Calculated properties

Crystal  Symmetry  System  Functional  Result  measured
AlNi3Y4  Pmm2  -  DFT (r2SCAN)  total magnetic moment per atom 0.00 Bohr magnetons per atom  -
zinc-blende TlP  -  -  DFT (r2SCAN)  D_calc 7.07 g/cm^3; energy above the convex hull of competing phases 197 meV per atom; cohesive energy 2.59 eV/atom; Fermi-level density of states 0.01 per eV per atom  -
Zr5Ge2Bi2  Cmce  -  r²SCAN+rVV10  ΔEf -0.74 eV/atom  -
LiH2PO3  Pna21  -  DFT (r2SCAN)  D_calc 2.03 g/cm^3; energy above the convex hull of competing phases 2 meV per atom; cohesive energy 4.36 eV/atom  density = 2.02 g/cm³ (single crystal)
RhZn4  I4/m  -  DFT (r2SCAN)  ΔEf -0.29 eV/atom  -
Al3YN4(010) slab  Cm  -  DFT (r2SCAN)  surface energy 1.22 J m-2  -
K2NiF4-type TiSr2O4  -  -  r²SCAN, harmonic  highest frequency in the r²SCAN phonon dispersion 822 cm⁻¹; r2SCAN frequency of the softest cell-doubling mode (imaginary shown as negative) 71 cm⁻¹; high-to-low edge ratio of the lowest-lying vibrational band gap at the r2SCAN level (1 if no gap opens) 1.01; harmonic vibrational heat capacity per unit volume at 298 K calculated with r2SCAN 2.5 MJ/(m³·K)  -
Cd2Na13(110) slab  P-1  -  r²SCAN+rVV10  E_vac − EF 2.85 eV  -
Cu2SiSe3  Cc  -  AMSET without the carriers' screening of phonons (r²SCAN's bands fitted to HSE06's, with spin-orbit coupling)  hole mobility at 600 K (AMSET) 34 cm²/Vs; p-type PF_max (AMSET, 600 K) 23.1 μW/(cm K²); Seebeck coefficient calculated with AMSET at 600 K and a hole concentration of 10¹⁹ cm⁻³ 441 μV/K; p-type zT_max at 600 K for an assumed κ_lat 0.84; second-best-axis μp at 600 K computed with AMSET 17 cm²/Vs; Fröhlich scattering rate for holes in the pristine material at 600 K 56.7 per ps  -
Sn2ZnCdAs4  I-4  -  r²SCAN+rVV10  bulk modulus B0 61 GPa  -
Sc6Sb5S  C2/m  -  DFT (r2SCAN)  average volume per atom 24.1 Å^3/atom  -
InSCl  Pmmn  -  r²SCAN+rVV10  D_calc 4.23 g/cm^3; energy above the convex hull of competing phases 15 meV per atom; cohesive energy 3.41 eV/atom  -
Ti2ZrN2  P-3m1  -  r²SCAN, with independent particles  optical constant k of the film at 365 nm 2.67; 365 nm refractive index (RI) of the film 1.69  -
La3Li4Sb4(121) slab  Immm  -  r²SCAN+rVV10  surface energy 0.76 J m-2  -
Cu2GeS3  Cmc21  start: HSE06  GW (G0W0 from HSE06)  theoretical VBM–CBM gap 1.46 eV  Cu2GeS3 (Cc): band gap = 1.59 eV (exciton photoluminescence)
GaHgSbTe(11-20) slab  R3m  -  r²SCAN+rVV10  surface energy 0.41 J m-2  -
La2SbO  P4/nmm  -  the Boltzmann equation for a metal (on r²SCAN's electron-phonon coupling, with PBEsol's spin-orbit correction)  conduction-electron mean free path at room temperature calculated with r2SCAN plus any correction for spin-orbit interaction 5.2 nm; phonon contribution to the electrical resistivity at room temperature at the r2SCAN level, with any spin-orbit coupling (SOC) correction included 46.86 uOhm cm; r2SCAN square-wire resistivity ρ (w = 8 nm, T = 300 K, any SOC correction included) 44.3 uOhm cm; Drude relaxation time at room temperature 10.1 fs; resistivity along the most resistive direction divided by that along the least resistive (r²SCAN, any spin-orbit correction included) 7.97; phonon-limited resistivity at room temperature along the most conductive direction (r2SCAN, with any spin-orbit correction) 33.20 uOhm cm  -
Ce2CaN3  C2/m  -  DFT (r2SCAN)  total magnetic moment per atom 0.16 Bohr magnetons per atom  -
AuPt(101) slab  P4/mmm  -  DFT (r2SCAN)  E_vac − EF 5.51 eV  -
LiNbO3-type ZnSnO3  R3c  -  DFT (r2SCAN)  a-axis lattice thermal conductivity at room temperature (r2SCAN, phonon BTE) 7.63 W m⁻¹ K⁻¹; lattice contribution to the thermal conductivity along b at room temperature (Boltzmann transport, r2SCAN meta-GGA) 7.63 W m⁻¹ K⁻¹; phonon thermal conductivity along the c axis at room temperature from r2SCAN Boltzmann transport calculations 8.74 W m⁻¹ K⁻¹; phonon mean-free-path at a normalised accumulated thermal conductivity of 0.5 at room temperature (Peierls–Boltzmann equation, r²SCAN) 59.5 nm; isotopically pure average lattice thermal conductivity at room temperature (r2SCAN, BTE) 8.10 W m⁻¹ K⁻¹; four-phonon scattering fraction for heat-carrying modes at room temperature from the Boltzmann transport equation with r2SCAN 13.1 %  -
InZnAsTe  Pmn21  -  r²SCAN+rVV10  ΔEf -0.44 eV/atom  -
AgScS2  R3m  -  r²SCANh  average volume per atom 20.9 Å^3/atom  -
Mn2CrI4Br2  C2/m  -  DFT (r2SCAN)  highest magnetic moment on any atom 4.51 μB; μ0M 0.00 T; energy of the lowest non-ferromagnetic order relative to the ferromagnetic state -6 meV per magnetic atom  -
La3ScO6  Ia-3  -  DFT (r2SCAN)  average volume per atom 16.6 Å^3/atom  -